PBEsol run on PdPt2Fe2Mn [P4/mmm, #123] finished: calculated band gap = 0.0 eV
vdW-DF3-opt1 run on Al3Co4Ti [P4/mmm, #123], (110) in-plane biaxial strain of +2.4% finished: density of states within about 0.2 eV of the Fermi level = 0.592 states/eV per atom
PET-OMAD-S (machine-learned potential) run on InAlAs2 [P3m1] finished: lowest optical phonon at the zone centre (negative if imaginary) = 51.15 cm⁻¹
SCAN run on Ag5Pd4 [C2/m, #12] finished: density of states within about 0.2 eV of the Fermi level = 0.314 states/eV per atom
mTASK run on Al7P5As2 [R3m, #160] finished: mean electron effective mass = 0.32 electron masses
PET-OMat-S (machine-learned potential) run on ZnSb2O6 [C2/m, #12], under 10 GPa finished: volume = 12 Å³ per atom [expt.: ZnSb2O6 (P42/mnm) at ambient pressure: volume 11.19 Å³/atom (diffraction)]
rVV10 run on C8H6Se2 [P21/c, #14], under 1 GPa finished: hole mass (harmonic mean over directions) = 1.984 m_e
PBEsol run on Al4Cu2CoTa [P4/mmm, #123] finished: density = 7.273 g/cm³, mean distance to the nearest neighbour = 2.593 Å, lattice constant a = 4.026 Å, lattice constant c = 6.688 Å, mean distance from the Cu site to its 12 nearest neighbours = 2.661 Å
PBEsol run on Zn2AgCu3Si2Se8 [C2, #5] finished: hole mass (harmonic mean over directions) = 0.165 m_e
PBEsol+DMFT run on RhRb3H6 [Fm-3m, #225] finished: calculated band gap = 3.4 eV
r2SCAN run on Ni3PtFe2Co2 [I4mm, #107] finished: lowest optical phonon at the zone centre (negative if imaginary) = -41.53 cm⁻¹
PET-OMat-S (machine-learned potential) run on Cu4AgRu3 [P2/m, #10] finished: bulk modulus = 176 GPa
mBJ run on Al2PAs [Pmn21], +1.2% uniaxial strain along [010] finished: calculated band gap = 2.2 eV
HSE06 run on Al3Mn4Ta [P4/mmm, #123] (remark: doubtful) finished: formation energy = -0.1 eV per atom
TM run on Al5Ni4Ti [P4/mmm, #123], (001) in-plane biaxial strain of -2% finished: reflectance at 589 nm = 51.36 %, refractive index at 589 nm = 2.420, extinction coefficient at 589 nm = 2.864, refractive index at 193 nm = 1.682, extinction coefficient at 193 nm = 2.343
PBEsol run on FeRh4La2Sb3 [P-4m2, #115] finished: volume = 20 Å³ per atom
MACE-MPA-0 (machine-learned potential) run on AlGaPt2Sr [I-4m2, #119] finished: shear modulus (Hill average) = 26.28 GPa, Young's modulus (Hill average) = 71.15 GPa, elastic constant C11 = 109.5 GPa, elastic constant C12 = 53.67 GPa, elastic constant C13 = 73.44 GPa, elastic constant C33 = 116.8 GPa
GFN1-xTB (tight binding) run on 2H-WSe2, [1-100], [11-20] shear strain component = +2.25% (remark: doubtful) finished: mean electron effective mass = 0.58 electron masses
MACE-MPA-0 (machine-learned potential) run on RbCs3OCl2 [Immm, #71] finished: lowest optical phonon at the zone centre (negative if imaginary) = 20.00 cm⁻¹
r2SCAN run on CuPdCo2O4 [P2/m] finished: formation energy = -1.1 eV per atom
r2SCAN run on Sb6WO12 [R-3, #148] (remark: doubtful) finished: mean electron effective mass = 1.25 electron masses
LDA (VWN) run on TmKS2 [R-3m, #166] finished: net magnetic moment = 0.5 μB per atom
r2SCAN run on GaInAg2SeTe3 [P1, #1], P1 site ordering, fraction of unlike pairs = 50% finished: energy relative to the P1 order with 67% unlike pairs = 39.38 meV/atom
PBEsol run on CuNi2Se6 [C2/m, #12], uniaxial [010] strain of +2% (remark: doubtful: the k-mesh, or the interpolation on it, may be too coarse) finished: lattice constant a = 11.19 Å, lattice constant c = 7.729 Å, density = 6.923 g/cm³, mean distance to the nearest neighbour = 2.382 Å, shortest distance from Cu to its first shell of neighbours = 2.463 Å, longest distance from Cu to its first shell of neighbours = 2.480 Å
M08-HX run on C6H4S4 [P21/c, #14] finished: calculated band gap = 4.7 eV
r2SCAN run on RuSrBa2S6 [I4/m, #87] finished: net magnetic moment = 0.0 μB per atom
MS-PBEl run on Sn2VSe6 [C2/m, #12], +3% [010] uniaxial strain, lateral dimensions fixed finished: density of states within about 0.2 eV of the Fermi level = 0.247 states/eV per atom, spin polarisation near the Fermi level = 66.37 %, largest spin moment on one atom = 1.395 μB
r2SCAN run on AgUP2 [I4/mmm, #139] finished: calculated band gap = 0.0 eV
rSCAN run on PdPtGeSi [Pm, #6], uniaxial [001] strain of +1% finished: density of states within about 0.2 eV of the Fermi level = 0.254 states/eV per atom
r2SCAN run on Al8N2AsP3Sb2 [C2, #5], lattice parameters set to Ga8N2AsP3Sb2 values finished: calculated smallest direct gap = 1.285 eV
DSH run on HAlTeO5 [C2/c, #15] finished: calculated smallest direct gap = 5.737 eV
r2SCAN run on BiSnAu [I4mm, #107] finished: density of states within about 0.2 eV of the Fermi level = 0.388 states/eV per atom, mean Fermi velocity = 9.273 10⁵ m/s